First-principles data

formula & symmetry & experiment & functional & remark & formation energy [eV per atom] \\
\hline
RuCo$_{2}$PtSi$_{8}$ (ruthenium cobalt platinum silicide) & Pmmm & - & GGA-PBEsol & - & -0.51 \\
intermetallic AuHg$_{3}$ & P6$_{3}$/mmc & - & LDA & doubtful: it includes the strain energy of another functional's geometry & 0.04 \\
WSTe & R3m & - & optB88-vdW & - & -0.44 \\
Re$_{2}$V$_{2}$S$_{7}$Te & P3m1 & - & PBE+D3(BJ) & - & -0.64 \\
CoNiGe & P3m1 & - & BLYP & doubtful: it includes the strain energy of another functional's geometry & 0.06 \\
ordered Ga$_{0.125}$In$_{0.875}$N & Pmm2 & - & GGA-PBE & doubtful: it includes the strain energy of another functional's geometry & 0.07 \\
CoPt$_{2}$Si$_{6}$ (cobalt platinum silicide) & P$\bar{3}$m1 & - & GGA-PBE & doubtful: it includes the strain energy of another functional's geometry & -0.44 \\
wurtzite InSb & - & InSb (F-43m): formation enthalpy = -31 kJ/mol (298 K, thermochemical tables) & PBE+D3(BJ) & - & -0.05 \\
ordered GaP$_{0.6}$As$_{0.4}$ & R3m & - & GGA-PBE & - & -0.39 \\
ScNbMo2Fe2 & Imm2 & - & TPSS & doubtful: it includes the strain energy of another functional's geometry & 0.01 \\
SnGeSiN$_{4}$ & Cm & - & GGA-PBEsol & doubtful & -0.22 \\
Ba$_{2}$CaHf$_{3}$O$_{9}$ (barium calcium hafnium oxide) & P$\bar{3}$m1 & - & LDA & doubtful: it includes the strain energy of another functional's geometry & -3.83 \\
ZrTi3Si8 & Cm & - & GGA-PBEsol & - & -0.67 \\
Sc$_{2}$BiAlO$_{6}$ (scandium bismuth aluminum oxide) & R3 & - & GGA-PBE & - & -2.72 \\
Th$_{2}$Ge (thorium germanide) & I4/mcm & - & PET-MAD-S 1.6 (machine-learned potential) & - & -0.65 \\
Ba$_{2}$Zr$_{2}$Ni$_{3}$O$_{8}$ (barium zirconium nickel oxide) & I4/mmm & - & LDA & doubtful: it includes the strain energy of another functional's geometry & -2.27 \\
CdZnO2 & P-4m2 & - & GGA-PBE & - & -1.19 \\
intermetallic RuCo$_{2}$Ni & P4/mmm & - & r²SCAN & not the ground state; doubtful: it includes the strain energy of another functional's geometry & 0.17 \\
Tl$_{4}$V$_{2}$O$_{7}$ (thallium vanadium oxide) & P$\bar{3}$m1 & - & WC & doubtful: it includes the strain energy of another functional's geometry & -1.69 \\
Sn$_{2}$SiGeSe$_{8}$ & Pmmm & - & GGA-PBEsol & - & -0.05 \\
CsRbSnBr$_{3}$I$_{3}$ & C2 & - & GGA-PBEsol & - & -1.24 \\
Li$_{2}$TaNbO$_{6}$ (lithium tantalum niobium oxide) & C2/m & - & PW91 & doubtful: it includes the strain energy of another functional's geometry & -2.65 \\
WTe2 & R3m & WTe2 (Pmn21): formation enthalpy = -38 kJ/mol (single crystal, 298.15 K, fluorine combustion calorimetry) & SevenNet-l3i5 (machine-learned potential) & doubtful: it includes the strain energy of another functional's geometry & -0.11 \\
TiMoTe$_{4}$ (titanium molybdenum telluride) & P$\bar{6}$m2 & - & LDA & doubtful: it includes the strain energy of another functional's geometry & -0.41 \\